Simulation summary

PET-OMat-S (machine-learned potential) gives Fe2MnPt (P-6m2) a ΔH_f of 0.03 eV atom⁻¹.
r2SCAN gives Ta2Pd5Ir5 (P2/c, no. 13) (2 + 2 superlattice) a ΔH_f of -0.35 eV atom⁻¹.
optB88-vdW predicts that Yb2PdPtSb2 (Pmn21, no. 31) (2 + 2 superlattice) (remark: doubtful: it includes the strain energy of another functional's geometry) has a ΔH_f of -0.96 eV atom⁻¹.
r2SCAN gives CaRhGeN (P4/nmm, no. 129) a ΔH_f of -0.83 eV atom⁻¹.
Experiment gives V2N (P-31m) a formation enthalpy of -264.5 kJ/mol, or -0.9138 eV/atom (298 K). r2SCAN predicts that β-divanadium nitride has a ΔH_f of -1.09 eV atom⁻¹.
MACE-MPA-0 (machine-learned potential) gives RuIn2 (P4/mmm) a ΔH_f of -0.09 eV atom⁻¹.
SCAN predicts that Hf4ZnSn (P4/mmm) (1 + 1 superlattice) (remark: doubtful: it includes the strain energy of another functional's geometry) has a ΔH_f of -0.23 eV atom⁻¹.
r2SCAN+rVV10 gives Pd2B (I4/mcm) a ΔH_f of -0.10 eV atom⁻¹.
r2SCAN gives In4AlBP2Bi4 (C222, no. 21) (1 + 1 superlattice) a ΔH_f of 0.07 eV atom⁻¹.
PBEsol gives Ti4NiPt (P4/nmm, no. 129) (2 + 2 superlattice) a ΔH_f of -0.50 eV atom⁻¹.
r2SCAN gives MnPd2Si (Cmcm, no. 63) (remark: doubtful: it includes the strain energy of another functional's geometry) a ΔH_f of -0.57 eV atom⁻¹.
PET-OMAD-S (machine-learned potential) gives HfZrTi2Ge2 (P21/m) (2 + 2 superlattice) a ΔH_f of -0.79 eV atom⁻¹.
Measurements on BaO2 (I4/mmm) find a formation enthalpy of -629.7 kJ/mol (298 K). BEEF-vdW predicts that tetragonal BaO2 (I4/mmm) has a ΔH_f of -2.01 eV atom⁻¹.
r2SCAN predicts that Ba4CuAuAs2 (P4/nmm, no. 129) (2 + 2 superlattice) has a ΔH_f of -0.93 eV atom⁻¹.
HSE06 gives Rb2AgCuTe2 (P-6m2) a ΔH_f of -0.74 eV atom⁻¹.
Experiment gives GeS2 (phase not stated) a formation enthalpy of -125.4 kJ/mol (298 K). r2SCAN+D3(BJ) predicts that GeS2 (germanium disulphide) (P21/c, no. 14) has a ΔH_f of -0.46 eV atom⁻¹.
Experimentally, TiAg (P4/nmm) has a formation enthalpy of -3.199 kJ/mol (powder, direct synthesis calorimetry). LDA gives B11 TiAg (P4/nmm) (remark: doubtful: it includes the strain energy of another functional's geometry) a ΔH_f of -0.06 eV atom⁻¹.
PBEsol predicts that HfFeIr2Co2Ga2 (P-4m2) has a ΔH_f of -0.43 eV atom⁻¹.
PBEsol+D3 predicts that Ga4Se3STe2 (Cm) (remark: doubtful: it includes the strain energy of another functional's geometry) has a ΔH_f of -0.50 eV atom⁻¹.
OFR2 predicts that Ca2Cu3Ga (R-3m) (remark: doubtful: it includes the strain energy of another functional's geometry) has a ΔH_f of -0.19 eV atom⁻¹.
r2SCAN+rVV10 gives TaNbGa (I4mm, no. 107) (remark: doubtful: it includes the strain energy of another functional's geometry) a ΔH_f of -0.21 eV atom⁻¹.
LDA predicts that Fe4InGa (P-3m1, no. 164) (1 + 1 superlattice) has a ΔH_f of 0.06 eV atom⁻¹.
PBEsol gives HfTiFe3As2 (R3m, no. 160) (2 + 2 superlattice) a ΔH_f of -0.57 eV atom⁻¹.
rVV10 predicts that NbSe2 (R-3m) has a ΔH_f of -0.77 eV atom⁻¹.
PET-OMAD-S (machine-learned potential) predicts that Cs2BiSbS4 (P3m1, no. 156) (3 + 3 superlattice) has a ΔH_f of -0.75 eV atom⁻¹.
MACE-MPA-0 (machine-learned potential) gives MgAs2 (I4122, no. 98) a ΔH_f of -0.28 eV atom⁻¹.
r2SCAN predicts that TaNb3Co4 (I4mm) has a ΔH_f of 0.10 eV atom⁻¹.
PBEsol gives FeCoSi (Pnma, no. 62) a ΔH_f of -0.44 eV atom⁻¹.
PET-MAD-S 1.6 (machine-learned potential) gives Ti2Si (I4/mcm) a ΔH_f of -0.71 eV atom⁻¹.
MS2 predicts that V2Ru4ZnSi (P4/mmm, no. 123) (1 + 1 superlattice) (remark: doubtful: it includes the strain energy of another functional's geometry) has a ΔH_f of -0.54 eV atom⁻¹.
PBEsol gives Ti2As (I4/mmm, no. 139) a ΔH_f of -0.91 eV atom⁻¹.
PBEsol predicts that ZnInAsS (R3m) has a ΔH_f of -0.39 eV atom⁻¹.